Calculated properties

V7O15 (vanadium oxide) [#1] / r²SCAN (remark: the magnetic order is undecided) / net spin moment 0.14 μB/atom
BiCoAsO6 [#5] / r²SCAN / V/N 11.5 A^3/atom
TlBiCdTe3 (thallium bismuth cadmium telluride) [#160] / r²SCAN+rVV10 / net spin moment 0.00 μB/atom
AlOF [Pmmn] / r²SCAN+D4 / crystal density 3.50 g/cm^3 / formation energy with respect to competing phases 74 meV per atom
TlYSe2 [R-3m] / DD-r²SCANH with spin-orbit coupling / excess of the smallest direct bandgap over the fundamental bandgap at the DD-r2SCANH level 0.88 eV
ErAuSn [P63mc] / GGA-PBE / ΔE_f -0.80 eV/atom
Na5MgSnSb [P-6m2] / r²SCAN+rVV10 / ΔE_f -0.41 eV/atom
Rb2AlH3 (rubidium aluminum hydride) [#186] / r²SCAN / ΔE_f -0.21 eV/atom
Cs-Ca-Au-Bi compound CsCaAu3Bi2 [#164] / r²SCAN+rVV10 / net spin moment 0.00 μB/atom
CoF3 [I41/a] / r²SCAN+U / V/N 16.6 A^3/atom; vs expt.: CoF3 (R-3c): volume = 12.09 Å³/atom (diffraction)
CaGa2S4 [I-4] / vdW-DF3-opt2 / crystal density 3.26 g/cm^3
BaSm2PdO5 [P4/mbm] / GGA-PBE / ΔE_f -2.62 eV/atom
LuCoI4F [P-42c], transition: Néel / r²SCAN+U fit to orders, Monte Carlo / Néel temperature from energy mapping 1 K
Tm3Sc4S8 (thulium scandium sulfide) [#166] / GGA-PBE / crystal density 5.24 g/cm^3 / formation energy with respect to competing phases -12 meV per atom / density of states at the Fermi level 0.40 per eV per atom
Na5Pu3O12 (sodium plutonium oxide) [#174] / r²SCAN (remark: the magnetic order is undecided) / net spin moment 0.25 μB/atom
La-Ir-In compound La2Ir2In [#127] / r²SCAN / B_0 88 GPa